First-principles data

formula & space group & system & method & remark & result & experimental value \\
\hline
Pd$_3$Sb$_2$S$_8$ & P-3m1 & - & HSE06+D3(BJ) & - & average volume per atom 23.8 Å^3/atom & - \\
Ca$_2$Ag$_2$AlSn$_3$ & Cm & P = 0.5 GPa & SOGGA & - & average volume per atom 22.6 Å^3/atom & - \\
HfZr$_4$C$_4$N & I4/mmm & - & LDA & - & D(E) averaged from about 0.2 eV below to about 0.2 eV above E$_F$ 0.165 states/eV per atom & - \\
Mg4LaGe3 & P4/mmm & - & r2SCAN & - & D(E) averaged from about 0.2 eV below to about 0.2 eV above E$_F$ 0.326 states/eV per atom; G$_H$ 34.61 GPa; polycrystalline Young's modulus (Hill) 87.27 GPa; elastic stiffness coefficient c$_{11}$ 124.2 GPa; elastic stiffness coefficient c$_{12}$ 22.12 GPa; elastic stiffness coefficient c$_{13}$ 38.61 GPa & - \\
β-Mg2P2O7 & C2/m & - & HSE06+BSE & - & refractive index at λ = 589 nm from the Bethe–Salpeter equation 1.669 & Mg2P2O7 (P21/c): refractive index = 1.602 \\
CsRbAg6Te4 & C2/m & +1.6% uniaxial strain along [001] & r2SCAN & - & calculated minimum direct band gap 2.304 eV & - \\
TiRuSi & Pnma & [010] axis strained uniaxially by -1% & PBEsol & - & energy relative to the unstrained structure 0.724 meV per atom; uniaxial stress σ (positive in tension) -1.596 GPa & - \\
SnGe2Si2 & Imm2 & +4.5% uniaxial strain along [100] & GFN1-xTB (tight binding) & - & average volume per atom 25.0 Å^3/atom & - \\
ilmenite nickel titanium trioxide & - & [0001] axis strained uniaxially by +1% & PBEsol & - & largest on-site spin moment 1.489 μ_B; energy relative to the unstrained structure 0.563 meV per atom; uniaxial stress σ (positive in tension) 2.039 GPa & unstrained NiTiO3 (R-3): ordered moment = 2.25 μB (powder, for Ni, neutron diffraction) \\
TiNiCo$_6$ & I4/mmm & - & N12 & - & calculated band gap 0.00 eV & - \\
MgTiCl$_6$ & P3 & - & mBEEF & - & orientationally averaged effective hole mass (harmonic average) 2.419 m₀ & - \\
VSn$_2$S$_2$Te$_2$Se$_2$ & C2/m & - & HSE06+D3(BJ) & - & largest on-site spin moment 1.769 μ_B & - \\
Mn4PdPtNi4 & P4/m & - & AM05 & - & D(E) averaged from about 0.2 eV below to about 0.2 eV above E$_F$ 0.647 states/eV per atom; degree of spin polarisation around E$_F$ 32.50 %; largest on-site spin moment 3.445 μ_B & - \\
Hf$_2$TiSnTe$_6$S$_2$ & P2/m & - & rev-vdW-DF2 & - & D(E) averaged from about 0.4 eV below to about 0.4 eV above E$_F$ 0.415 states/eV per atom & - \\
WZ indium monophosphide & - & (10-10) biaxial strain, ε = -1.6% & PBEsol & - & energy relative to the unstrained structure 5.162 meV per atom; average of the two in-plane principal stresses (tension taken as positive) -2.046 GPa & - \\
TeO2 & C2/c & - & HSE06+D3 & - & calculated band gap 3.84 eV & TeO2 (α, P41212): optical gap = 3.75 eV \\
Hf$_2$Zr$_6$ON & Fm-3m & [110] axis strained uniaxially by -1% & PBEsol & - & average volume per atom 18.0 Å^3/atom & - \\
Pb$_5$Se$_5$S & C2/m & - & MS-PBEl & doubtful: it includes the strain energy of another functional's geometry & formation energy -0.32 eV atom⁻¹ & - \\
Ga$_2$In$_2$As$_3$Sb & P3m1 & - & r2SCAN & - & bulk elastic modulus 58 GPa & - \\
Al$_3$GaS$_4$F$_4$ & P3m1 & - & HSE06+D3 & - & calculated band gap 4.99 eV & - \\
Hf2N2O & C2/m & +1% biaxial strain in the (001) plane & PET-OMat-S+D3(BJ) (machine-learned potential) & - & energy relative to the unstrained structure 2.867 meV per atom; average of the two in-plane principal stresses (tension taken as positive) 3.907 GPa & - \\
CuS$_2$F & C222$_1$ & - & r2SCAN & doubtful: it includes the strain energy of another functional's geometry & formation energy -0.72 eV atom⁻¹ & - \\
MnSnPAs & I2$_1$2$_1$2$_1$ & - & PBEsol & not the ground state & formation energy 0.06 eV atom⁻¹ & - \\
KYS$_2$ & P6$_3$/mmc & - & r2SCAN & - & average volume per atom 25.9 Å^3/atom & KYS2 (R-3m): volume = 25.54 Å³/atom (293 K, diffraction) \\
YPt$_2$B$_2$ & Fddd & - & r2SCAN & - & average volume per atom 15.2 Å^3/atom & - \\
rubidium orthosilicate & P-1 & - & PBEsol & - & average volume per atom 19.9 Å^3/atom & - \\
AgH4WNSe4 & I-4 & on the lattice of AgH4WNS4 & HSE06+D3 & - & calculated band gap 1.84 eV & - \\
Co$_4$Ni$_3$Ir & P2/m & - & vdW-DF2 & - & net magnetic moment μ 1.09 μB/atom & - \\
B$_3$AlN$_3$Sb & Pm & - & PBEsol & - & formation energy -0.35 eV atom⁻¹ & - \\
Nb$_4$MoSi$_3$C$_8$ & P3m1 & (0001) biaxial strain, ε = -0.8% & r2SCAN & - & average volume per atom 12.5 Å^3/atom & - \\
Cs2Cu2ZrTe4 & C222 & - & SCAN & doubtful: it includes the strain energy of another functional's geometry & formation energy -0.87 eV atom⁻¹ & - \\
ZrMn$_2$ & Fd-3m & - & r2SCAN & - & average volume per atom 14.9 Å^3/atom & - \\